Computed values

Crystal  Space group  measured  Theory  Result
AlScCu2O2Te2  P4mm  -  PBEsol  crystal density 6.399 g/cm^3; average distance from each atom to its closest neighbor 2.299 Å; unit-cell parameter a 3.665 Å; length of lattice vector c 9.390 Å; mean Al-site bond distance (CN = 4) 1.945 Å
cubic RuPt3  Pm-3m  -  r2SCAN  crystal density 19.16 g/cm^3; average distance from each atom to its closest neighbor 2.760 Å; unit-cell parameter a 3.903 Å; mean interatomic distance between platinum and its 12 nearest neighbouring atoms 2.760 Å; mean interatomic distance between ruthenium and its 12 nearest neighbouring atoms 2.760 Å
orthorhombic W3Ti  Pmm2  -  r2SCAN  crystal density 15.42 g/cm^3; average distance from each atom to its closest neighbor 2.590 Å; unit-cell parameter a 5.066 Å; b lattice parameter 5.069 Å; length of lattice vector c 5.026 Å; Ti-site bond distance averaged over the first neighbor shell 2.887 Å
orthorhombic NbZr2CN2  Imm2  -  r2SCAN  crystal density 7.336 g/cm^3; average distance from each atom to its closest neighbor 2.247 Å; unit-cell parameter a 3.230 Å; b lattice parameter 4.559 Å; length of lattice vector c 9.694 Å; mean Nb-site bond distance (CN = 6) 2.279 Å
rhombohedral In3Al2N2As3  R3m  -  r2SCAN  crystal density 5.243 g/cm^3; average distance from each atom to its closest neighbor 2.255 Å; unit-cell parameter a 3.871 Å; length of lattice vector c 47.69 Å; mean As-site bond distance (CN = 4) 2.480 Å
BaTiWO6  P312  -  r2SCAN  crystal density 5.783 g/cm^3; average distance from each atom to its closest neighbor 2.010 Å; unit-cell parameter a 5.207 Å; length of lattice vector c 5.686 Å; mean Ti-site bond distance (CN = 6) 1.957 Å
tetragonal BePd2  I4/mmm  a = 2.75, c = 9.715 Å (295 K, powder X-ray diffraction)  r2SCAN  crystal density 9.925 g/cm^3; average distance from each atom to its closest neighbor 2.403 Å; unit-cell parameter a 2.752 Å; length of lattice vector c 9.801 Å; mean Pd-site bond distance (CN = 4) 2.403 Å
TiSnTe  P4/nmm  -  r2SCAN  crystal density 7.246 g/cm^3; average distance from each atom to its closest neighbor 2.930 Å; unit-cell parameter a 4.015 Å; length of lattice vector c 8.365 Å; mean Ti-site bond distance (CN = 9) 2.991 Å
SbInO3  Pna21  -  r2SCAN  crystal density 6.834 g/cm^3; average distance from each atom to its closest neighbor 2.067 Å; unit-cell parameter a 5.944 Å; b lattice parameter 5.390 Å; length of lattice vector c 8.634 Å; mean Sb-site bond distance (CN = 6) 2.392 Å
orthorhombic Ta3Mo  Cmcm  -  r2SCAN  crystal density 15.28 g/cm^3; average distance from each atom to its closest neighbor 2.800 Å; unit-cell parameter a 6.545 Å; b lattice parameter 9.200 Å; length of lattice vector c 4.612 Å; Ta-site bond distance averaged over the first neighbor shell 2.913 Å
Lu2ScSn3O6  C2/m  -  r2SCAN  crystal density 7.344 g/cm^3; average distance from each atom to its closest neighbor 2.189 Å; unit-cell parameter a 5.728 Å; b lattice parameter 9.914 Å; length of lattice vector c 7.011 Å; conventional unit cell angle β 105.8 deg
triclinic NaSr2InI4Br2  P1  -  r2SCAN  crystal density 3.836 g/cm^3; average distance from each atom to its closest neighbor 3.133 Å; unit-cell parameter a 8.035 Å; b lattice parameter 8.213 Å; length of lattice vector c 8.567 Å; mean interatomic distance between bromine and its 4 nearest neighbouring atoms 3.166 Å
La2Co4Bi3As  Amm2  -  r2SCAN  crystal density 9.206 g/cm^3; average distance from each atom to its closest neighbor 2.619 Å; unit-cell parameter a 6.213 Å; b lattice parameter 6.325 Å; length of lattice vector c 11.16 Å; mean Bi-site bond distance (CN = 4) 2.700 Å
trigonal Mg2Cu3Sb  P-3m1  -  r2SCAN  crystal density 6.163 g/cm^3; average distance from each atom to its closest neighbor 2.691 Å; unit-cell parameter a 4.390 Å; length of lattice vector c 5.828 Å; Cu-site bond distance averaged over the first neighbor shell 2.930 Å
monoclinic La2HfZrGe2  C2/m  -  r2SCAN  crystal density 7.565 g/cm^3; average distance from each atom to its closest neighbor 2.989 Å; mean interatomic distance between zirconium and its 8 nearest neighbouring atoms 2.970 Å; mean interatomic distance between hafnium and its 8 nearest neighbouring atoms 2.957 Å
cubic Ba2ScTiO6  Fm-3m  -  r2SCAN  crystal density 5.647 g/cm^3; average distance from each atom to its closest neighbor 2.170 Å; unit-cell parameter a 8.169 Å; mean Ti-site bond distance (CN = 6) 1.973 Å
YCuO3  R-3c  -  r2SCAN  crystal density 6.274 g/cm^3; average distance from each atom to its closest neighbor 1.998 Å; unit-cell parameter a 5.417 Å; length of lattice vector c 12.53 Å; mean interatomic distance between yttrium and its 9 nearest neighbouring atoms 2.514 Å
RuAl7  P4/mmm  -  r2SCAN  crystal density 3.995 g/cm^3; average distance from each atom to its closest neighbor 2.715 Å; unit-cell parameter a 3.899 Å; length of lattice vector c 7.928 Å; mean Ru-site bond distance (CN = 12) 2.720 Å
SiGe4  R3m  -  r2SCAN  crystal density 4.764 g/cm^3; average distance from each atom to its closest neighbor 2.424 Å; unit-cell parameter a 3.975 Å; length of lattice vector c 48.68 Å; mean Si-site bond distance (CN = 4) 2.419 Å
tetragonal Ca2La4Ge2ON  I4/mmm  -  r2SCAN  crystal density 5.643 g/cm^3; average distance from each atom to its closest neighbor 2.630 Å; unit-cell parameter a 7.074 Å; length of lattice vector c 9.539 Å; mean Ge-site bond distance (CN = 12) 3.483 Å
tetragonal In5AlSb6  P-4m2  -  r2SCAN  crystal density 5.395 g/cm^3; average distance from each atom to its closest neighbor 2.800 Å; unit-cell parameter a 4.591 Å; length of lattice vector c 19.45 Å; mean Sb-site bond distance (CN = 4) 2.811 Å
BaSrLi  I4mm  -  r2SCAN  crystal density 2.656 g/cm^3; average distance from each atom to its closest neighbor 3.735 Å; unit-cell parameter a 4.349 Å; length of lattice vector c 15.33 Å; mean Li-site bond distance (CN = 8) 3.765 Å
tetragonal Al8Cu3Ir  P422  -  PBEsol  crystal density 5.601 g/cm^3; average distance from each atom to its closest neighbor 2.522 Å; unit-cell parameter a 6.012 Å; length of lattice vector c 4.911 Å; mean interatomic distance between copper and its 10 nearest neighbouring atoms 2.546 Å; mean interatomic distance between iridium and its 10 nearest neighbouring atoms 2.548 Å
tetragonal WCu2Ni  I4/mmm  -  r2SCAN  crystal density 12.53 g/cm^3; average distance from each atom to its closest neighbor 2.558 Å; unit-cell parameter a 3.753 Å; length of lattice vector c 6.953 Å; mean Cu-site bond distance (CN = 12) 2.590 Å